Computed values

cubic PdCu4Sb [F-43m], at 12 GPa; hybrid DFT (HSE06) (remark: without LO-TO splitting); highest optical phonon frequency at Γ: 367 cm-1
orthorhombic Cu2SnTe3 [Imm2], +0.8% biaxial strain in the (001) plane; DFT (PBEsol) (remark: without LO-TO splitting); highest optical phonon frequency at Γ: 182 cm-1
Al5Sb3As2 [Cm], +0.75% biaxial strain in the (001) plane; DFT (r2SCAN) (remark: without LO-TO splitting); highest optical phonon frequency at Γ: 344 cm-1
cubic MnGa [Pm-3m]; DFT (r2SCAN) (remark: without LO-TO splitting); highest optical phonon frequency at Γ: 208 cm-1
monoclinic ordered Cd0.4Hg0.6S0.2Te0.8 [Cm], -2.4% uniaxial strain along [010], other dimensions held; N12 (remark: without LO-TO splitting); highest optical phonon frequency at Γ: 256 cm-1
hexagonal Mg3Sc3Au2 [P-62m]; hybrid DFT (HSE06) (remark: without LO-TO splitting); highest optical phonon frequency at Γ: 269 cm-1
tetragonal TlPd5As [P4/mmm], on the lattice of CdPd5As; DFT (PBEsol) (remark: without LO-TO splitting); highest optical phonon frequency at Γ: 252 cm-1
trigonal ordered Ga0.5Al0.5As0.25Sb0.75 [P3m1], +2% biaxial strain in the (11-20) plane, other dimensions held; DFT (PBEsol) (remark: without LO-TO splitting); highest optical phonon frequency at Γ: 310 cm-1
hexagonal ordered Ge0.25Si0.75 [P-6m2]; DFT (r2SCAN) (remark: without LO-TO splitting); highest optical phonon frequency at Γ: 501 cm-1; vs lab value: Ge0.25Si0.75 (diamond-type random alloy, Fd-3m): highest zone-centre phonon = 502 cm⁻¹ (film, 300 K, Raman scattering)
Ca6SeSTe4 [C2/m]; DFT (r2SCAN) (remark: without LO-TO splitting); highest optical phonon frequency at Γ: 246 cm-1
OsPt5 [Cmmm]; MACE-MPA-0 (machine-learned potential) (remark: without LO-TO splitting); highest optical phonon frequency at Γ: 170 cm-1
orthorhombic Tl2SCl6 [Immm], on the lattice of K2SCl6; PET-MAD-S 1.6 (machine-learned potential) (remark: without LO-TO splitting); highest optical phonon frequency at Γ: 358 cm-1